Simulation summary

Compound & Space group & System & Method & Volume [Å³/atom] & experiment \\
\hline
chalcopyrite CGSe & I-42d, tetragonal & -1.2% biaxial strain in the (001) plane & PBE+D3(BJ) & 21.9 & unstrained CuGaSe2 (I-42d): volume = 21.76 Å³/atom (293 K, diffraction) \\
orthorhombic ordered InP$_{0.25}$Sb$_{0.75}$ & Pmm2, orthorhombic & - & PET-MAD-S 1.6 (machine-learned potential) & 32.4 & - \\
Nb2CN & R-3m & - & SevenNet-l3i5 (machine-learned potential) & 11.2 & - \\
rhombohedral In1 N2 Y1 & R-3m, rhombohedral & - & PET-MAD-S 1.6 (machine-learned potential) & 13.5 & - \\
sphalerite-type cadmium(II) selenide & - & - & rSCAN & 28.7 & CdSe (P63mc): volume = 28.05 Å³/atom (diffraction) \\
trigonal Ag2 Au3 Pt4 Sn3 & P-3m1, trigonal & - & PET-OMAD-S (machine-learned potential) & 17.3 & - \\
tetragonal C2 Cu1 Ni7 & P4/mmm, tetragonal & - & LDA & 9.8 & - \\
Al3B5N8 & Pmm2 & - & rev-vdW-DF2 & 10.7 & - \\
monoclinic Hf2 O12 Si2 Sn1 Zr1 & C2, monoclinic & - & PET-OMAD-S (machine-learned potential) & 20.2 & - \\
tetragonal Al1 K1 Te2 & I4/mcm, tetragonal & +2% biaxial strain in the (001) plane & PBEsol & 32.3 & - \\
cubic Mn$_3$Ga & Fm-3m, cubic & spins ferromagnetic & PBEsol & 11.3 & - \\
Hf2Sn2S7Te & Cm & at 4 GPa & r2SCAN & 22.8 & - \\
orthorhombic Cd1 Cl1 Hg1 P1 & Pmm2, orthorhombic & - & PBE & 29.5 & - \\
Pb2HfSnO6 & I4mm & - & AM05 & 14.1 & - \\
tetragonal Hf1 Mg2 O6 Sn1 & I4/m, tetragonal & - & MACE-MPA-0 (machine-learned potential) & 12.3 & - \\
monoclinic As1 Co1 O5 Sr1 & C2, monoclinic & - & PBE+U & 14.7 & - \\